Calculations on a 2D form of MoTe2 (P6_3mc) (2 layers) with HISS yield a calculated smallest direct gap of 1.517 eV. Measurements on bulk MoTe2 (P63/mmc) find a smallest direct gap of 1.03 eV (room-temperature photoluminescence).